Simulation summary

| compound | space group | system | theory | remark | result | expt. |
|---|---|---|---|---|---|---|
| FeCu2 | Fmmm | -0.75% biaxial strain parallel to (001) | PBEsol+DMFT | not the ground state | long-time d-shell moment in the paramagnet (maximum over sites) 1.998 Bohr magnetons; largest instantaneous d-shell moment m_inst 2.429 Bohr magnetons | - |
| RbMnAs | P4/nmm | - | LDA | doubtful: this method may have relaxed the cell to another structure than the given one | D(E) averaged from about 0.2 eV below to about 0.2 eV above E_F 0.539 states/eV per atom; largest atomic spin magnetic moment 2.528 Bohr magnetons; magnetocrystalline anisotropy energy E_MCA (positive favors an easy axis) 0.126 meV/atom; MAE density (easy axis if positive) 0.723 MJ/m³; orbital moment m_orb of the most strongly magnetic element 0.022 Bohr magnetons | ordered moment = 4.05 μB (powder, for Mn, 10.6 K, neutron diffraction) |
| Sc2FeCo | P4/mmm | - | MACE-MPA-0 (machine-learned potential) | - | lowest zone-center optical phonon frequency (negative if imaginary) 108.2 cm-1 | - |
| Pd2Au3In2 | C2/m | - | r2SCAN | - | formation energy -0.34 eV per atom | - |
| C15 HfFe2 | - | - | r2SCAN+rVV10 | - | D(E) averaged from about 0.2 eV below to about 0.2 eV above E_F 0.474 states/eV per atom; near-E_F spin polarization -2.68 %; largest atomic spin magnetic moment 2.410 Bohr magnetons | - |
| NbW8 | I4/mmm | +1.5% biaxial strain in the (001) plane | OFR2 | - | D(E) averaged from about 0.2 eV below to about 0.2 eV above E_F 0.405 states/eV per atom | - |
| MnNi4 | I4/m | - | r2SCAN | - | lowest zone-center optical phonon frequency (negative if imaginary) 196.4 cm-1 | - |
| Au3AsSSe3 | Cm | - | PBEsol | - | formation energy 0.10 eV per atom | - |